Calculated properties

According to DFT (PBE), K2PtC2 (space group P-3m1) has a lowest optical phonon at the zone centre (negative if imaginary) of 51.68 cm⁻¹.

At the PET-MAD-S 1.6+D3(BJ) (machine-learned potential) level, Al3GaN4 (space group P3m1) shows a volume of 10.6 Å³/atom.

According to GW (G0W0 from PBE), Ga3InN4 (space group Pm) (under uniaxial strain of +2% in the [010] direction) has a calculated band gap of 1.49 eV. Experiment gives Ga3InN4 (alloy, P63mc) a band gap of 2.55 eV (film, 105 nm, 295 K, optical transmission).

According to LDA (VWN), N6Ti5Zr (space group C2/m) has a density of states within about 0.4 eV of the Fermi level of 0.429 states/eV per atom.

At the DFT (PBE) level, PbSe8Ta2Zr (space group Cm) (remark: doubtful: the gap is so narrow that the bands may be inverted) shows a mean electron mass of 0.35 m_e.

According to DFT (PBEsol), hcp Fe (space group P63/mmc) has a density of 9.469 g/cm³, a mean distance to the nearest neighbour of 2.376 Å, a lattice constant a of 2.428 Å, a lattice constant c of 3.836 Å and a mean distance from the Fe site to its 12 nearest neighbours of 2.402 Å. Experiment gives Fe (α (bcc), Im-3m) a density of 7.88 g/cm³ (293 K).

At the rev-vdW-DF2 level, NbWTe4 (space group P-6m2) shows an energy of formation of -0.24 eV/atom.

According to r2SCAN meta-GGA, full-Heusler InNi2Sc has a density of states within about 0.2 eV of the Fermi level of 0.607 states/eV per atom and a mean Fermi velocity of 5.019 10⁵ m/s.

According to r2SCAN meta-GGA, C3HfMoTa (space group P-3m1) (under uniaxial strain of -0.75% in the [11-20] direction) has a volume of 11.2 Å³/atom.

According to PBE+D3(BJ), S8Ta3W (space group Imm2) (biaxially strained by -2.4% in the (010) plane) has a density of states within about 0.4 eV of the Fermi level of 0.499 states/eV per atom, an energy relative to the unstrained cell of 19.00 meV/atom and a mean in-plane stress, positive in tension of -7.166 GPa.

At the DFT (PBE) level, Cd2Hg2SeTe3 (space group Cm) (remark: without LO-TO splitting) shows a top optical phonon of 152 cm-1.

At the PET-OMAD-S (machine-learned potential) level, elpasolite Cs2F6GaK shows a longitudinal speed of sound in a polycrystal of 3.695 km/s, a transverse speed of sound in a polycrystal of 2.019 km/s and an elastic Debye temperature of 256.2 K.